compound, space group, theory, remark, volume [Å³/atom], experiment
ordered HgSe0.4Te0.6, #160, LDA, -, 30.5, -
VFe, #221, PET-OMat-S (machine-learned potential), -, 11.9, volume = 12.32 Å³/atom (diffraction)
Pt4Al3Ge, #6, HSE06, doubtful: it relaxed to a cell whose proportions differ from the given one's by over 8%, 15.8, -
CoPt2NiAl4, Cmmm, PBEsol, -, 12.9, -